Simulation summary

formula & symmetry & case & theory & remark & result & experiment \\
\hline
WSSe & Cm & -1.5% uniaxial strain along [010] & GFN1-xTB (tight binding) & - & computed smallest direct gap 1.750 eV & WSSe (alloy, P63/mmc): optical gap 1.77 eV (1 layer, micro-photoluminescence peak) \\
LaAu$_{2}$Si$_{2}$ & I4/mmm, #139 & - & r2SCAN & without LO-TO splitting & highest zone-center phonon frequency 416 cm⁻¹ & - \\
GaAl$_{2}$P$_{3}$ & Cm, #8 & - & PBE & - & volume 20.9 Å³ per atom & - \\
ZnZrO$_{3}$ & R3c, #161 & - & SevenNet-0 (machine-learned potential) & - & formation energy -2.53 eV per atom & - \\